* In2BP3 [I-4m2], +1.5% uniaxial strain along [001]: PET-OMAD-S (machine-learned potential) mean lattice thermal conductivity at 300 K 14.44 W/(m K), lattice thermal conductivity across the c axis at 300 K 16.71 W/(m K), mean lattice thermal conductivity at 300 K with a single isotope of each element 14.55 W/(m K)
* GeSi5 [I-4m2]: PET-OMat-S (machine-learned potential) mean lattice thermal conductivity at 300 K 60.18 W/(m K), lattice thermal conductivity across the c axis at 300 K 67.83 W/(m K), mean lattice thermal conductivity at 300 K with a single isotope of each element 66.61 W/(m K)
* CdCs2Na2P2 [R-3m]: r2SCAN meta-GGA mean lattice thermal conductivity at 300 K 0.472 W/(m K), lattice thermal conductivity across the c axis at 300 K 0.487 W/(m K), lattice thermal conductivity along the c axis at 300 K 0.441 W/(m K), mean lattice thermal conductivity at 300 K with a single isotope of each element 0.472 W/(m K)
* AgGeSe4Tl [I-4]: PET-OMat-S (machine-learned potential) (remark: doubtful) mean lattice thermal conductivity at 300 K 1.598 W/(m K), lattice thermal conductivity across the c axis at 300 K 1.592 W/(m K), lattice thermal conductivity along the c axis at 300 K 1.610 W/(m K), mean lattice thermal conductivity at 300 K with a single isotope of each element 1.605 W/(m K)
* Cu2ZnSnS4 [I-42m], -1.5% uniaxial strain along [100]: PET-OMat-S (machine-learned potential) mean lattice thermal conductivity at 300 K 8.822 W/(m K), lattice thermal conductivity across the c axis at 300 K 9.262 W/(m K), lattice thermal conductivity along the c axis at 300 K 7.942 W/(m K), mean lattice thermal conductivity at 300 K with a single isotope of each element 8.930 W/(m K); vs measured: unstrained Cu2ZnSnS4 (I-42m): thermal conductivity 3 W/(m K) (300 K, measured total conductivity of a poor electrical conductor)
* MgO2Zn [P6_3mc], external pressure of 6 GPa: r2SCAN meta-GGA mean lattice thermal conductivity at 300 K 39.24 W/(m K), lattice thermal conductivity across the c axis at 300 K 45.93 W/(m K), lattice thermal conductivity along the c axis at 300 K 25.87 W/(m K), mean lattice thermal conductivity at 300 K with a single isotope of each element 43.21 W/(m K)
* MgGeN2 [R-3m], -0.5% uniaxial strain along [11-20]: DFT (PBEsol) (remark: doubtful) mean lattice thermal conductivity at 300 K 18.83 W/(m K), lattice thermal conductivity along the c axis at 300 K 15.40 W/(m K)
* zinc-blende CdS [F-43m], +1% biaxial strain in the (110) plane: DFT (PBEsol) (remark: doubtful: two programs disagree under PBEsol) mean lattice thermal conductivity at 300 K 16.02 W/(m K), mean lattice thermal conductivity at 300 K with a single isotope of each element 16.90 W/(m K); vs measured: unstrained CdS (P63mc): thermal conductivity 20 W/(m K) (283 K, handbook value)
* InAl2BN4 [P-42m]: PET-OMAD-S+D3(BJ) (machine-learned potential) mean lattice thermal conductivity at 300 K 53.46 W/(m K), lattice thermal conductivity across the c axis at 300 K 55.98 W/(m K), lattice thermal conductivity along the c axis at 300 K 48.41 W/(m K), mean lattice thermal conductivity at 300 K with a single isotope of each element 53.98 W/(m K)
* InNbO4 [C2/m]: PET-MAD-S 1.6 (machine-learned potential) mean lattice thermal conductivity at 300 K 5.842 W/(m K), mean lattice thermal conductivity at 300 K with a single isotope of each element 5.845 W/(m K)
* CdMg2O4Zn [R-3m], external pressure of 10 GPa: PET-OMat-S (machine-learned potential) mean lattice thermal conductivity at 300 K 9.353 W/(m K), lattice thermal conductivity across the c axis at 300 K 10.92 W/(m K), lattice thermal conductivity along the c axis at 300 K 6.222 W/(m K), mean lattice thermal conductivity at 300 K with a single isotope of each element 9.620 W/(m K)
* CdPb2S2Se [P-3m1], external pressure of 3 GPa: PET-OMat-S (machine-learned potential) mean lattice thermal conductivity at 300 K 1.162 W/(m K), lattice thermal conductivity across the c axis at 300 K 1.106 W/(m K), lattice thermal conductivity along the c axis at 300 K 1.275 W/(m K), mean lattice thermal conductivity at 300 K with a single isotope of each element 1.164 W/(m K)